First-principles data

formula & space group & case & theory & result & experiment \\
\hline
Co7RuNi2 & P3m1 & - & SevenNet-l3i5 (machine-learned potential) & lowest Γ-point phonon frequency excluding acoustic modes (imaginary reported as negative) 42.84 cm^-1 & - \\
SrZnO2 (strontium zincate) & R-3m & +1% biaxial strain in the (10-10) plane & vdW-DF2 & volume per atom 20.4 Å^3/atom & unstrained SrZnO2 (Pnma): volume 13.90 Å³/atom (diffraction) \\
Sr2CuNiO3Se & P4/nmm & - & DFT (r2SCAN) & magnetic moment 0.15 Bohr magnetons per atom & - \\
Fe2Ni12AlGa & I4/mmm & - & MS-B86bl & calculated E_g 0.00 eV & - \\